Simulation summary

According to r²SCAN, Ba2MnGe2O8 (P4bm) has a largest local magnetic moment (spin contribution) of 2.670 μ_B.

At the PBE+U level, Cu2MnSiO5 (P4/nmm) shows a largest local magnetic moment (spin contribution) of 4.330 μ_B.

According to r²SCAN, RbK2Mn2O4 (Cmcm) has a largest local magnetic moment (spin contribution) of 3.470 μ_B.

According to PBE, Ta4Co4Si7 (I4/mmm) has a largest local magnetic moment (spin contribution) of 0.000 μ_B.

According to r²SCAN, V3YSr2O9 (P1) has a largest local magnetic moment (spin contribution) of 1.640 μ_B.

According to PBE, Al3V4Ta (I4/mcm) has a largest local magnetic moment (spin contribution) of 0.000 μ_B.

According to PBE+U, Ni9EuSi4 (I4/mcm) has a largest local magnetic moment (spin contribution) of 6.660 μ_B.

According to PBE, CaNi2SbBi (P4/nmm) has a largest local magnetic moment (spin contribution) of 0.000 μ_B.

According to PBE, chromium(III) tantalate (CrTaO4) (I41md) ((001) plane strained biaxially by +2%) has a largest local magnetic moment (spin contribution) of 2.986 μ_B.

At the LDA level, MnMg2Se3 (C2/m) (under biaxial strain of +2% in the (100) plane, other dimensions fixed) shows a largest local magnetic moment (spin contribution) of 4.613 μ_B.

At the PBEsol level, CaCr2O4 (Fd-3m) (spins alternating (001) planes) shows a largest local magnetic moment (spin contribution) of 2.669 μ_B and an energy relative to the FM-initialized state of -26.98 meV per Cr atom. When CaCr2O4 (Pnma) is measured, the ordered moment is 2.88 μB (for Cr, 1.5 K, neutron powder diffraction).

According to PBE+U, NaMnCu2F7 (C2/c) has a largest local magnetic moment (spin contribution) of 4.650 μ_B.

According to PBE+U, CoCrF5 (Cmcm) has a largest local magnetic moment (spin contribution) of 2.920 μ_B.

According to r²SCAN, rhodochrosite (MnCO3) (R-3c) (+1% uniaxial strain along [11-20]) has a largest local magnetic moment (spin contribution) of 4.553 μ_B. Experimentally, unstrained MnCO3 (calcite, R-3c) has an ordered moment of 5 μB (for Mn).

According to PBE, Li2CuW2O8 (P-1) (+3% uniaxial strain along [100], other dimensions held) has a largest local magnetic moment (spin contribution) of 0.599 μ_B, a strain energy per atom of 4.962 meV/atom and a uniaxial stress σ (positive in tension) of 4.969 GPa. In experiments on Li2CuW2O8 (P-1), the ordered moment is 0.65 μB (for Cu, at 1.5 K, by neutron diffraction, on a polycrystal).

According to PBE, a two-dimensional (2D) nanosheet of ordered CrI0.5Br2.5 has a largest local magnetic moment (spin contribution) of 2.746 μ_B.

According to LDA, potassium trifluorocobaltate(II) (KCoF3) (P4/mmm) has a largest local magnetic moment (spin contribution) of 2.591 μ_B. In experiments on it, the ordered moment is 3.33 μB (powder, for Co, neutron diffraction).

According to r²SCAN, Sn2NiCa2O7 (P-421m) has a largest local magnetic moment (spin contribution) of 1.640 μ_B.

At the PBE+U level, CdMn4O8 (R-3m) shows a largest local magnetic moment (spin contribution) of 4.500 μ_B.

According to PBE, Sr4Ca3Ni3 (P63mc) has a largest local magnetic moment (spin contribution) of 0.000 μ_B.

At the WC level, CuCoLa2Sb4 (P-4m2) ((001) plane strained biaxially by +1.5%) (remark: doubtful) shows a largest local magnetic moment (spin contribution) of 0.833 μ_B.

At the LDA level, GaV4S8 (F-43m) (uniaxial strain ε = +1.2% along [001]) shows a largest local magnetic moment (spin contribution) of 1.203 μ_B. In experiments on unstrained GaV4S8 (rhombohedral lacunar spinel, R3m), the ordered moment is 0.22 μB (for V, 1.5 K, powder neutron diffraction).

At the PBE level, Sn2NiNb2 (Cmce) shows a largest local magnetic moment (spin contribution) of 0.000 μ_B.

According to PBE+U, Fe3YBaO7 (Cmm2) has a largest local magnetic moment (spin contribution) of 4.170 μ_B.